| Compound | Space group | System | lab value | Theory | Remark | Result |
|---|---|---|---|---|---|---|
| copper metasilicate | Pmma | -1% biaxial strain in the (001) plane | - | DFT-LDA | not the ground state | largest atomic spin magnetic moment 0.638 μ_B |
| rhombohedral RuLaBa$_{2}$O$_{6}$ | R-3 | -1% uniaxial strain along [11-20] | unstrained RuLaBa2O6 (P-1): ordered moment 1.96 μB (powder, for Ru, neutron diffraction) | DFT (PBEsol) | not the ground state | largest atomic spin magnetic moment 1.666 μ_B; strain energy -0.109 meV/atom; σ (uniaxial, tension positive) 0.112 GPa |
| FeAuF6 | R-3 | +1.6% biaxial strain in the (10-10) plane, other dimensions held | - | DFT (r2SCAN) | - | largest atomic spin magnetic moment 3.983 μ_B; strain energy 1.621 meV/atom; mean biaxial stress (tension positive) 1.160 GPa |
| Cd2MnS3 | P63mc | - | - | PBEsol+SOC | not the ground state | largest atomic spin magnetic moment 4.320 μ_B; largest single-atom μ$_{orb}$ (magnitude) 0.002 μ_B |
| Fr$_{2}$MnI$_{4}$Cl$_{2}$ | I4/mmm | - | - | WC | - | largest atomic spin magnetic moment 3.159 μ_B |
| NiPtF6 | R-3 | +1.5% biaxial strain in the (10-10) plane, other dimensions held | - | DFT (PBEsol) | - | largest atomic spin magnetic moment 1.611 μ_B; strain energy 2.141 meV/atom; mean biaxial stress (tension positive) 1.853 GPa |
| MnVF$_{6}$ | R$\bar{3}$ | - | - | DFT (r2SCAN) | - | largest atomic spin magnetic moment 4.163 μ_B |
| Fe$_{2}$Zn$_{2}$OTe$_{3}$ | C222 | - | - | DFT (r2SCAN) | doubtful: it relaxed to a cell whose proportions differ from the given one's by over 8% | largest atomic spin magnetic moment 3.248 μ_B |
| VSe | P63/mmc | -2% uniaxial strain along [0001] | - | hybrid DFT (HSE06) | not the ground state | largest atomic spin magnetic moment 2.734 μ_B; strain energy 3.067 meV/atom; σ (uniaxial, tension positive) -2.537 GPa |
| CaReF$_{6}$ | R$\bar{3}$ | - | - | optB88-vdW | - | largest atomic spin magnetic moment 2.490 μ_B |
| KCoO2 | P4/nmm | +2% biaxial strain in the (001) plane | - | DFT (r2SCAN) | not the ground state | largest atomic spin magnetic moment 2.793 μ_B; strain energy 6.732 meV/atom; mean biaxial stress (tension positive) 3.684 GPa |
| LuDyO4 | Cm | - | - | TM | - | largest atomic spin magnetic moment 4.788 μ_B |
| Sc3VO4Br4 | Fmm2 | at 6 GPa | - | DD-RSH-CAM | - | largest atomic spin magnetic moment 1.676 μ_B |
| AgNi2AlO4 | I-42m | +2.4% biaxial strain in the (110) plane, other dimensions held | - | r²SCAN+rVV10 | - | largest atomic spin magnetic moment 1.646 μ_B; strain energy -38.23 meV/atom; mean biaxial stress (tension positive) 2.815 GPa |
| ilmenite-type sodium manganese trichloride | - | -3% biaxial strain in the (11-20) plane | - | PBEsol+SOC | - | largest atomic spin magnetic moment 4.443 μ_B; largest single-atom μ$_{orb}$ (magnitude) 0.003 μ_B |
| FrFeF$_{6}$ | R$\bar{3}$ | - | - | DFT (r2SCAN) | - | largest atomic spin magnetic moment 2.410 μ_B |